When NbI5 (P-1) is measured, a = 7.591, b = 10.322, c = 6.977 Å (X-ray diffraction, on the paper's own axes). According to PBEsol, niobium(V) iodide (NbI5) (space group P-1) has a lattice constant a of 7.000 Å, a lattice constant b of 7.522 Å, a lattice constant c of 10.194 Å, a cell angle α of 108.93 degrees, a cell angle β of 90.98 degrees and a cell angle γ of 116.36 degrees. Measurements on KF (Fm-3m) find a = 5.33 Å. At the r2SCANh level, potassium fluoride (KF) (space group Fm-3m) shows a lattice constant a of 5.310 Å. In the lab, KSb (P21/c) shows a = 7.156, b = 6.917, c = 13.355 Å (diffraction, on the paper's own axes). According to r2SCAN+D4, KSb (space group P2_1/c) has a lattice constant a of 7.182 Å, a lattice constant b of 6.958 Å, a lattice constant c of 13.400 Å and a cell angle β of 115.02 degrees. Measurements on TbB2 (P6/mmm) find a = 3.28, c = 3.86 Å (hexagonal). At the vdW-DF3-opt2 level, AlB2-type terbium diboride shows a lattice constant a of 3.285 Å and a lattice constant c of 3.887 Å. In the lab, InF3 (R-3c) shows a = 5.419, c = 14.43 Å (VF3 type). At the BEEF-vdW level, InF3 (space group R-3c) shows a lattice constant a of 5.456 Å and a lattice constant c of 14.772 Å. Experiment gives CsTa3O6(SeO3)2 (P-3m1) a = 5.515, c = 10.571 Å (293 K, diffraction). At the r2SCAN+D4 level, CsTa3O6(SeO3)2 (space group P-3m1) shows a lattice constant a of 5.543 Å and a lattice constant c of 10.528 Å. Experiment gives NaCl (Fm-3m) a = 5.64 Å. At the LDA level, rock-salt NaCl (space group Fm-3m) shows a lattice constant a of 5.463 Å. In experiments on LaAg (Pm-3m), a = 3.79 Å (CsCl type). According to LAK, CsCl-type LaAg (space group Pm-3m) has a lattice constant a of 3.927 Å. When LaPdBi (F-43m) is measured, a = 6.82 Å. At the rVV10 level, LaPdBi (space group F-43m) shows a lattice constant a of 7.015 Å. In experiments on Ir (Fm-3m), a = 3.839 Å (293 K). At the revTPSS level, fcc iridium (space group Fm-3m) shows a lattice constant a of 3.826 Å. Experimentally, RbOs2O6 (Fd-3m) has a = 10.108 Å (2 K, diffraction). According to RPBE, beta-pyrochlore RbOs2O6 has a lattice constant a of 10.283 Å. When Mg(OH)2 (P-3m1) is measured, a = 3.13, c = 4.74 Å (brucite). According to RPBE, brucite (MDH) (remark: it relaxed far from the starting structure) has a lattice constant a of 3.235 Å and a lattice constant c of 5.984 Å. As measured, PbTaSe2 (P-6m2) has a = 3.447, c = 9.353 Å (295 K, powder X-ray diffraction). At the HSE06+D3 level, PbTaSe2 (space group P-6m2) shows a lattice constant a of 3.383 Å and a lattice constant c of 9.256 Å. In experiments on LiCoO2 (R-3m), a = 2.817, c = 14.045 Å (layered rhombohedral). According to r2SCAN, layered lithium cobalt dioxide has a lattice constant a of 2.810 Å. In experiments on BaSm2ZnO5 (Pnma), a = 7.204, b = 12.588, c = 5.812 Å (orthorhombic green phase (BaY2CuO5 type), (Pbnm setting, x-ray powder Rietveld refinement, on the paper's own axes). According to B3LYP, BaSm2ZnO5 (space group Pnma) has a lattice constant a of 12.687 Å, a lattice constant b of 5.860 Å and a lattice constant c of 7.309 Å. According to B3LYP, BaV6O11 (space group P63/mmc) has a lattice constant a of 5.874 Å and a lattice constant c of 13.452 Å. Measurements on Be2B (Fm-3m) find a = 4.661 Å (fluorite type). At the BEEF-vdW level, antifluorite diberyllium boride shows a lattice constant a of 4.567 Å. In the lab, TiC (Fm-3m) shows a = 4.326 Å (polycrystal, X-ray diffraction). According to PBEsol, cubic titanium(IV) carbide has a lattice constant a of 4.294 Å. When TaCo2 (Fd-3m) is measured, a = 6.752 Å (C15). According to rev-vdW-DF2, C15 TaCo2 (space group Fd-3m) has a lattice constant a of 6.681 Å. As measured, ZrIr (Pm-3m) has a = 3.318 Å (B2). At the optB88-vdW level, CsCl-type ZrIr shows a lattice constant a of 3.304 Å. In the lab, Ag2WO4 (Fd-3m) shows a = 9.335 Å (powder X-ray diffraction). According to AM05, spinel disilver tungstate has a lattice constant a of 9.324 Å. In experiments on Na (Im-3m), a = 4.28 Å. According to vdW-DF2, bcc elemental sodium has a lattice constant a of 4.140 Å. In experiments on K2Si4O9 (P63/m), a = 6.612, c = 9.51 Å (diffraction). According to HSE06, Si-wadeite (potassium tetrasilicate) has a lattice constant a of 6.634 Å and a lattice constant c of 9.534 Å. As measured, NdN (Fm-3m) has a = 5.15 Å (NaCl type). At the r2SCANh level, rock-salt neodymium(III) nitride shows a lattice constant a of 5.153 Å. Experimentally, BeS (F-43m) has a = 4.865 Å (sphalerite, 298 K). According to LDA, zinc-blende beryllium monosulfide has a lattice constant a of 4.796 Å. As measured, ZrCl2 (R3m) has a = 3.382, c = 19.38 Å (diffraction). At the B3LYP level, 3R-ZrCl2 (space group R3m) (remark: it relaxed far from the starting structure) shows a lattice constant a of 3.449 Å and a lattice constant c of 29.159 Å. In experiments on NaAsSe2 (Pbca), a = 5.83, b = 24.27, c = 11.82 Å (diffraction, on the paper's own axes). According to SCAN, δ-NaAsSe2 has a lattice constant a of 5.836 Å, a lattice constant b of 24.241 Å and a lattice constant c of 11.893 Å. In the lab, NiO (Fm-3m) shows a = 4.177 Å (298 K). According to AM05, NiO (space group Fm-3m) has a lattice constant a of 4.117 Å. Experiment gives LaRh2 (Fd-3m) a = 7.64 Å (experimental value quoted from earlier work). At the r2SCAN+D4 level, cubic Laves phase LaRh2 shows a lattice constant a of 7.624 Å. When BaPd2As2 (I4/mmm) is measured, a = 4.486, c = 10.315 Å (high-temperature form, ThCr2Si2 type). At the revTPSS level, ThCr2Si2-type BaPd2As2 shows a lattice constant a of 4.460 Å and a lattice constant c of 10.426 Å. Measurements on Ba2SmInSe5 (Cmc21) find a = 4.287, b = 18.805, c = 13.25 Å (153 K, diffraction, on the paper's own axes). At the rVV10 level, Ba2SmInSe5 (space group Cmc2_1) shows a lattice constant a of 4.356 Å, a lattice constant b of 19.151 Å and a lattice constant c of 13.446 Å. Measurements on Cs2CuCl4 (Pnma) find a = 9.753, b = 7.609, c = 12.394 Å (powder XRD, on the paper's own axes). According to HSE06, caesium tetrachlorocuprate (Cs2CuCl4) (space group Pnma) has a lattice constant a of 9.975 Å, a lattice constant b of 7.756 Å and a lattice constant c of 12.550 Å.